{"compound": "hexagonal TiMoRu6", "space_group": "P-6m2", "method": "PW91", "D(E) averaged from about 0.2 eV below to about 0.2 eV above EF [states/eV per atom]": 1.253}
{"compound": "rhombohedral MoAg", "space_group": "R-3m", "method": "r²SCAN+rVV10", "D(E) averaged from about 0.2 eV below to about 0.2 eV above EF [states/eV per atom]": 0.717, "mean Fermi velocity ⟨vF⟩ [10⁵ m/s]": 6.312}
{"compound": "Nb5Te4", "space_group": "I4/m", "method": "r²SCAN+rVV10", "remark": "doubtful: it includes the strain energy of another functional's geometry", "formation energy [eV atom⁻¹]": -0.45}
{"compound": "rhombohedral Cu3TaSe3S", "space_group": "R3m", "method": "PBEsol", "lattice parameter a [Å]": 7.793, "c-axis lattice parameter [Å]": 9.802, "mass density [g/cm^3]": 6.190, "mean distance to the closest neighbouring atom [Å]": 2.355}
{"compound": "tetragonal HfSiSe", "space_group": "P4/nmm", "system": "-1% (001) biaxial strain", "method": "PBEsol", "average volume per atom [Å³/atom]": 17.4, "experimental value": "unstrained HfSiSe (P4/nmm): volume 18.27 Å³/atom (diffraction)"}
{"compound": "rhombohedral MgZnSn2O6", "space_group": "R3", "method": "MACE-MPA-0 (machine-learned potential)", "lowest zone-center optical phonon frequency (negative if imaginary) [cm⁻¹]": 113.3}
{"compound": "rhombohedral WTeO6", "space_group": "R-3", "system": "+1% (0001) biaxial strain", "method": "PBE", "strain perpendicular to the (0001) plane [%]": -0.449}
{"compound": "rhombohedral TaTe2", "space_group": "R-3m", "method": "r²SCAN+rVV10", "lowest zone-center optical phonon frequency (negative if imaginary) [cm⁻¹]": 112.2}